When ZnAlPS (space group Pmn2$_1$, orthorhombic) is calculated with HSE06, the calculated electronic band gap is 2.96 eV.
When Al$_2$Ge$_2$O$_7$ (space group C2/c, monoclinic) is calculated with an optimally tuned hybrid with spin-orbit coupling, the calculated electronic band gap is 7.32 eV.
We ran r²SCAN+U on Cu$_2$Cd$_3$(PO$_4$)$_4$ (space group P1, triclinic) and found that its calculated electronic band gap is 0.86 eV.
We ran HSE06 on LiCuO (space group I4/mmm, tetragonal) and found that its calculated electronic band gap is 2.43 eV.
When Na$_2$SrCl$_4$ (space group Cmcm, orthorhombic) is calculated with DD-r²SCANH with spin-orbit coupling, the calculated electronic band gap is 8.47 eV.
We ran r2SCAN on SrLuCuSe$_3$ (space group Cmcm, orthorhombic) and found that its calculated electronic band gap is 1.37 eV.
We ran HSE06+D3 on kesterite-type Cu$_2$ZnGeTe$_4$ and found that its calculated electronic band gap is 0.72 eV.
We ran HSE06 on Lu$_3$Al$_5$O$_{12}$ (space group Ia$\bar{3}$d, cubic) and found that its calculated electronic band gap is 6.64 eV. As measured, it has a band gap of 7.0 eV (garnet).
When Pd3Zn10 (space group Cm) is calculated with r2SCAN, the calculated electronic band gap is 0.00 eV.
When ordered In$_{0.75}$Al$_{0.25}$P (space group I$\bar{4}$2m, tetragonal) is calculated with HSE06, the calculated electronic band gap is 1.99 eV. In experiments on In0.75Al0.25P (alloy, P63mc), the band gap is 2.05 eV (nanostructure, 300 K, cathodoluminescence).
When GdWO$_4$Br (space group P$\bar{1}$, triclinic) is calculated with r²SCAN+U, the calculated electronic band gap is 2.95 eV.
When Al4CO4 (space group Cmc21) is calculated with an optimally tuned hybrid, the calculated electronic band gap is 6.51 eV.
We ran r2SCAN on Sn$_3$SbTe$_2$ (space group Pnma, orthorhombic) and found that its calculated electronic band gap is 0.00 eV.
When Sr$_3$P$_{14}$ (space group P2$_1$/c, monoclinic) is calculated with HSE06, the calculated electronic band gap is 2.54 eV.
When SrSn(PO4)2 (space group C2/c) is calculated with HSE06, the calculated electronic band gap is 5.83 eV. Experimentally, SrSn(PO4)2 (phase not stated) has an optical gap of 3.76 eV (UV absorption edge, UV-Vis absorption).
We ran r2SCAN on elpasolite Rb$_2$NaAlF$_6$ (space group Fm$\bar{3}$m, cubic) and found that its calculated electronic band gap is 8.15 eV.
When CaFeTeO6 (space group C2) is calculated with HSE06, the calculated electronic band gap is 2.07 eV.
When (CH$_3$NH$_3$)$_2$HgCl$_4$ (space group Cmce, orthorhombic) is calculated with HSE06+D3, the calculated electronic band gap is 3.36 eV.
We ran HSE06 on MgC$_2$O$_4$ (space group P2$_1$/c, monoclinic) and found that its calculated electronic band gap is 5.30 eV.
When SrSmAlO$_4$ (space group I4mm, tetragonal) is calculated with HSE06 (remark: 4f levels left out), the calculated electronic band gap is 4.93 eV.
We ran HSE06 on perovskite CaHfS$_3$ and found that its calculated electronic band gap is 2.32 eV.
We ran r²SCAN+rVV10 on Cu$_2$CdSnTe$_3$S (space group Cm, monoclinic) and found that its calculated electronic band gap is 0.18 eV.
When Ti2VO5 (space group C2/c) is calculated with r2SCAN, the calculated electronic band gap is 0.25 eV.
When Ag$_2$HgSiSe$_2$S$_2$ (space group C2, monoclinic) is calculated with HSE06, the calculated electronic band gap is 1.63 eV.
We ran DD-r²SCANH with spin-orbit coupling on CuAl$_3$As$_2$Se$_2$ (space group P$\bar{4}$m2, tetragonal) and found that its calculated electronic band gap is 2.14 eV.
We ran TASK on Hg$_2$BeTe$_3$ (space group Cmc2$_1$, orthorhombic) and found that its calculated electronic band gap is 1.10 eV.
We ran r2SCAN on TiVGaC (space group P6$_3$mc, hexagonal) and found that its calculated electronic band gap is 0.00 eV.
We ran DD-RSH-CAM with spin-orbit coupling on pyrochlore Lu2Ge2O7 (space group Fd-3m) and found that its calculated electronic band gap is 6.66 eV.
We ran HSE06 on Zr$_3$PdC (space group Cmcm, orthorhombic) and found that its calculated electronic band gap is 0.00 eV.
We ran r2SCAN on Ag2S (space group Cmcm) and found that its calculated electronic band gap is 1.50 eV. In experiments on Ag2S (P21/c), the band gap is 1.0 eV (diffuse reflectance spectroscopy).
When chalcopyrite AgAlSe$_2$ is calculated with HSE06, the calculated electronic band gap is 2.34 eV. In the lab, AgAlSe2 (I-42d) shows a band gap of 2.55 eV.
We ran HSE06 on Ca$_4$Bi$_6$O$_{13}$ (space group Amm2, orthorhombic) and found that its calculated electronic band gap is 2.86 eV. When it is measured, the band gap is 2.82 eV (powder, diffuse reflectance).